r2SCAN+D3(BJ) run on C4H12Br4CuN2 (C2/c), at 12 GPa (remark: without LO-TO splitting) finished: maximum zone-center phonon frequency (no LO-TO splitting) = 3269 cm⁻¹
EAM (force field) run on Ni3Co3Fe (P6_3/m) (remark: without LO-TO splitting) finished: maximum zone-center phonon frequency (no LO-TO splitting) = 310 cm⁻¹
SevenNet-l3i5 (machine-learned potential) run on Cr2La2C3 (C2/m) (remark: without LO-TO splitting) finished: maximum zone-center phonon frequency (no LO-TO splitting) = 682 cm⁻¹
MACE-MPA-0 (machine-learned potential) run on NiPtCoFe (Pmmm) (remark: without LO-TO splitting) finished: maximum zone-center phonon frequency (no LO-TO splitting) = 227 cm⁻¹
rVV10 run on CClN (Imm2) (remark: without LO-TO splitting) finished: maximum zone-center phonon frequency (no LO-TO splitting) = 2177 cm⁻¹ [measured: CClN (Pmmn): highest zone-centre phonon = 2210 cm⁻¹ (polycrystal, 78 K, Raman)]
N12 run on GaRhLi2 (F-43m), -1.2% biaxial strain in the (001) plane (remark: doubtful: the differences between the cells may be largely numerical noise or rounding; without LO-TO splitting) finished: maximum zone-center phonon frequency (no LO-TO splitting) = 505 cm⁻¹
GGA-PBEsol run on AlZn2V5 (I4/mmm) (remark: without LO-TO splitting) finished: maximum zone-center phonon frequency (no LO-TO splitting) = 430 cm⁻¹
rev-vdW-DF2 run on Ge7Si (P-4m2) (remark: without LO-TO splitting) finished: maximum zone-center phonon frequency (no LO-TO splitting) = 369 cm⁻¹
PET-OMat-S (machine-learned potential) run on In2B2As3P (Fmm2) (remark: without LO-TO splitting) finished: maximum zone-center phonon frequency (no LO-TO splitting) = 572 cm⁻¹
GGA-PBEsol run on Ga5Co4Rh (P4/mmm) (remark: without LO-TO splitting) finished: maximum zone-center phonon frequency (no LO-TO splitting) = 265 cm⁻¹
PET-OMAD-S (machine-learned potential) run on Ta4AlSn (I422) (remark: without LO-TO splitting) finished: maximum zone-center phonon frequency (no LO-TO splitting) = 424 cm⁻¹
EAM (force field) run on Ti4Mg3 (I4/mmm) (remark: without LO-TO splitting) finished: maximum zone-center phonon frequency (no LO-TO splitting) = 290 cm⁻¹
PET-OMAD-S (machine-learned potential) run on Zr2V2B3 (C2/m) (remark: without LO-TO splitting) finished: maximum zone-center phonon frequency (no LO-TO splitting) = 616 cm⁻¹
PET-OMat-S (machine-learned potential) run on Ni2Rh3Ba (P6/mmm) (remark: without LO-TO splitting) finished: maximum zone-center phonon frequency (no LO-TO splitting) = 247 cm⁻¹
rVV10 run on C8H10FNO (P-1) (remark: without LO-TO splitting) finished: maximum zone-center phonon frequency (no LO-TO splitting) = 3201 cm⁻¹
PET-OMat-S+D3(BJ) (machine-learned potential) run on VNaCs2ClF5 (I4mm) (remark: without LO-TO splitting) finished: maximum zone-center phonon frequency (no LO-TO splitting) = 472 cm⁻¹
SevenNet-0 (machine-learned potential) run on Ge2Hg2STe3 (P4/mmm) (remark: without LO-TO splitting) finished: maximum zone-center phonon frequency (no LO-TO splitting) = 158 cm⁻¹
GGA-PBEsol run on Bi2AuCuBa4 (P4/mmm) (remark: without LO-TO splitting) finished: maximum zone-center phonon frequency (no LO-TO splitting) = 105 cm⁻¹
PET-MAD-S 1.6 (machine-learned potential) run on RhK3ClF5 (Cm) (remark: without LO-TO splitting) finished: maximum zone-center phonon frequency (no LO-TO splitting) = 513 cm⁻¹
GGA-PBEsol run on ZnAg2Sc (Fm-3m) (remark: without LO-TO splitting) finished: maximum zone-center phonon frequency (no LO-TO splitting) = 226 cm⁻¹
HSE run on CoBa3 (Cmmm) (remark: without LO-TO splitting) finished: maximum zone-center phonon frequency (no LO-TO splitting) = 103 cm⁻¹
PET-OMat-S (machine-learned potential) run on Pd3Ir4V (I4/mmm) (remark: without LO-TO splitting) finished: maximum zone-center phonon frequency (no LO-TO splitting) = 229 cm⁻¹
PET-OMAD-S (machine-learned potential) run on Ag4PbCaGe2S8 (P222) (remark: without LO-TO splitting) finished: maximum zone-center phonon frequency (no LO-TO splitting) = 379 cm⁻¹
PET-OMat-S (machine-learned potential) run on Ge4SO7 (R3) (remark: without LO-TO splitting) finished: maximum zone-center phonon frequency (no LO-TO splitting) = 657 cm⁻¹
PET-OMat-S (machine-learned potential) run on NiRu3Hf8 (P4/mmm) (remark: without LO-TO splitting) finished: maximum zone-center phonon frequency (no LO-TO splitting) = 173 cm⁻¹
HSE run on Al2Ba3Ge2 (Immm) (remark: without LO-TO splitting) finished: maximum zone-center phonon frequency (no LO-TO splitting) = 373 cm⁻¹
MACE-MPA-0 (machine-learned potential) run on In3Sc4Ge (Pmm2) (remark: without LO-TO splitting) finished: maximum zone-center phonon frequency (no LO-TO splitting) = 199 cm⁻¹
MACE-MPA-0 (machine-learned potential) run on Ga3ZnNi4La2 (P-4m2) (remark: without LO-TO splitting) finished: maximum zone-center phonon frequency (no LO-TO splitting) = 196 cm⁻¹
GGA-PBEsol run on AlNiNbTa (F-43m) (remark: without LO-TO splitting) finished: maximum zone-center phonon frequency (no LO-TO splitting) = 295 cm⁻¹
HSE run on Ni2V (I4/mmm) (remark: without LO-TO splitting) finished: maximum zone-center phonon frequency (no LO-TO splitting) = 291 cm⁻¹
PET-OMat-S (machine-learned potential) run on Rh3Ti5 (Im-3m) (remark: without LO-TO splitting) finished: maximum zone-center phonon frequency (no LO-TO splitting) = 267 cm⁻¹
GGA-PBEsol run on ZnHg3Se2Te2 (Cmm2) (remark: without LO-TO splitting) finished: maximum zone-center phonon frequency (no LO-TO splitting) = 192 cm⁻¹